We ran SevenNet-l3i5 (machine-learned potential) on double perovskite La2FeCoO6 (space group R-3, #148) (remark: without LO-TO splitting) and found that its maximum zone-center phonon frequency (no LO-TO splitting) is 486 cm-1.

We ran DFT-r2SCAN on Ga3Al3B2As8 (space group R3m, #160) (remark: without LO-TO splitting) and found that its maximum zone-center phonon frequency (no LO-TO splitting) is 660 cm-1.

When CuScAl4O8 (space group R3m, #160) is calculated with r2SCAN+D3(BJ), the effective mass of electrons is 0.47 m0.

We ran DFT-r2SCAN on GaAl2Sb3 (space group P3m1, #156) (at p = 4 GPa) and found that its lowest zone-center optical phonon frequency (negative if imaginary) is 38.13 cm-1, its lattice thermal conductivity at 300 K, averaged over x, y and z is 39.89 W/m-K, its phonon thermal conductivity κph in the plane normal to c at 300 K is 41.09 W/m-K, its lattice thermal conductivity κL along c at 300 K is 37.51 W/m-K and its directionally averaged lattice thermal conductivity at 300 K without isotope scattering is 40.84 W/m-K.

We ran PET-MAD-S 1.6+D3(BJ) (machine-learned potential) on barium thioaluminate (space group Cccm, #66) (remark: without LO-TO splitting) and found that its maximum zone-center phonon frequency (no LO-TO splitting) is 531 cm-1.

When KNa2Au3SbP (space group R3m, #160) is calculated with PET-OMAD-S (machine-learned potential), the E_f is -0.40 eV atom⁻¹.

We ran PBEsol+DMFT on VPt3 (space group Pm-3m, #221) and found that its largest long-lived d-shell local moment in the paramagnetic state is 1.356 μ_B, its highest instantaneous on-site magnetic moment of the d electrons is 2.219 μ_B and its quasi-particle mass in units of the bare band mass is 2.082.

When MgCd2SSe2 (space group Immm) is calculated with PET-MAD-S 1.6 (machine-learned potential), the mean atomic volume is 21.3 Å3/atom.

We ran DFT-r2SCAN on HfV3N4 (space group Pmm2, #25) (lattice parameters set to HfNb3N4 values) (remark: doubtful) and found that its calculated band gap is 0.00 eV.

We ran optB86b-vdW on Pd3SnSe5 (space group R3, #146) (remark: doubtful: it includes the strain energy of another functional's geometry) and found that its E_f is -0.31 eV atom⁻¹.

When GaAl3Bi4 (space group P-4m2, #115) (lattice parameters set to GaAl3Sb4 values) is calculated with DFT-HSE06, the calculated direct band gap is 0.444 eV.

When Ga3AlPAs3 (space group Pmm2, #25) (+1.5% equibiaxial strain in (001)) is calculated with DD-r2SCANH, the calculated band gap is 1.77 eV.

When Ta2NbAsP2 (space group Amm2, #38) (uniaxial strain ε = -3% along [001]) is calculated with PBEsol+DMFT, the largest long-lived d-shell local moment in the paramagnetic state is 0.000 μ_B, the highest instantaneous on-site magnetic moment of the d electrons is 1.714 μ_B and the quasi-particle mass in units of the bare band mass is 1.031.

When antifluorite lithium oxide is calculated with DFT-r2SCAN, the mean atomic volume is 8.0 Å3/atom. When it is measured, the volume is 8.23 Å³/atom (diffraction).

When Rb4OBrI (space group I4mm) is calculated with DFT-PBEsol, the VRH shear modulus G is 6.35 GPa, the Young's modulus E in the Hill approximation is 16.47 GPa, the elastic stiffness constant C11 is 30.22 GPa, the elastic stiffness constant C12 is 4.40 GPa and the elastic stiffness constant C13 is 6.39 GPa.

We ran DFT-r2SCAN on MnAgZnIn (space group P4mm, #99) (uniaxial strain ε = -0.75% along [110]) and found that its DOS near EF (about ±0.2 eV) is 0.377 states/eV per atom, its Fermi-surface average of vF is 6.017 10⁵ m/s, its maximum spin magnetic moment on a single atom is 3.765 μ_B, its strain energy Es is 0.262 meV atom⁻¹ and its applied uniaxial stress (σ > 0 for tension) is -0.785 GPa.

When ZrTa2C (space group P63/mmc, #194) (lattice parameters set to ZrW2C values) is calculated with DFT-r2SCAN, the mean NN distance is 2.376 Å and the average of the 3 shortest interatomic distances from the Ta site is 2.161 Å.

When Ti3B2 (space group P4/mbm, #127) (lattice parameters set to V3B2 values) is calculated with DFT-PBEsol, the phonon-limited basal-plane resistivity at 300 K is 29.99 μΩ-cm, the c-axis electron-phonon resistivity at 300 K is 31.38 μΩ-cm, the λ is 0.608 and the electronic MFP λe (T = 300 K) is 2.828 nm.

When NiAs-type SnCu (space group P63/mmc) is calculated with DFT-PBEsol, the mean atomic volume is 18.3 Å3/atom. In experiments on it, the volume is 19.33 Å³/atom (diffraction).

We ran DFT-HSE06 on Y4Rh3Pd (space group P4/mmm, #123) and found that its mean atomic volume is 20.2 Å3/atom.

We ran DFT-HSE06 on AlGa3N4 (space group I-42m, #121) and found that its calculated direct band gap is 3.620 eV. In the lab, AlGa3N4 (alloy, P63mc) shows a band gap of 3.95 eV (film, 106 nm, 300 K, spectroscopic ellipsometry).

When titanium monoxide (space group P-62m, #189) is calculated with GFN1-xTB (tight binding) (remark: without LO-TO splitting), the maximum zone-center phonon frequency (no LO-TO splitting) is 480 cm-1.

We ran DFT (LDA) on K2PtO2 (space group Cmc21, #36) and found that its calculated band gap is 1.63 eV.

When Pd2In3 (space group P-3m1, #164) (-1.6% equibiaxial strain in (0001)) is calculated with HSE03, the calculated band gap is 0.00 eV.